First-principles data

DFT-r2SCAN gives α-B2CuO6Sr2 (remark: the magnetic order is undecided) a highest magnetic moment on any atom of 0.66 μ_B, a μ_0M of 0.09 T and an energy by which FM order is favored over the best competing order of 0.0 meV per magnetic atom.
r2SCAN+U predicts that HfMg2O6V2 (Pnma) has a highest magnetic moment on any atom of 2.12 μ_B, a μ_0M of 0.00 T and an energy by which FM order is favored over the best competing order of -177 meV per magnetic atom.
DFT-r2SCAN gives Ni2Rh3 (P21/m) a highest magnetic moment on any atom of 1.13 μ_B, a μ_0M of 0.96 T, a spin polarization ratio at the Fermi energy (absolute value) of 54 % and an energy by which FM order is favored over the best competing order of 27 meV per magnetic atom.
r2SCAN+U gives Li3Ni2O6Sb (Fddd) a highest magnetic moment on any atom of 1.68 μ_B, a μ_0M of 0.00 T and an energy by which FM order is favored over the best competing order of -40 meV per magnetic atom. Experiment gives Li3Ni2O6Sb (C2/m) an ordered moment of 1.62 μB (for Ni, low-temperature neutron powder diffraction).